Computed values

When K4Ge(P2S6)2 [C2/c] is calculated with DFT-LDA, the lattice constant a is 11.521 Å, the lattice constant b is 7.576 Å, the lattice constant c is 22.695 Å and the cell angle β is 98.95 degrees.
When RbInS2 [C2/c] is calculated with optB86b-vdW, the lattice constant a is 11.100 Å, the lattice constant b is 11.101 Å, the lattice constant c is 15.648 Å and the cell angle β is 100.24 degrees. Experiment gives it a = 11.065, b = 11.064, c = 15.58 Å (single crystal, 153 K, single-crystal X-ray diffraction, on the paper's own axes).
When defect chalcopyrite ZnIn2Te4 is calculated with AM05, the lattice constant a is 6.155 Å and the lattice constant c is 12.424 Å. Measurements on it find a = 6.122, c = 12.24 Å (defect chalcopyrite, 298 K).
We ran r2SCAN meta-GGA on Pb7O4(BO3)Br3 [C2/c] and found that its lattice constant a is 16.481 Å, its lattice constant b is 8.952 Å, its lattice constant c is 21.544 Å and its cell angle β is 98.19 degrees.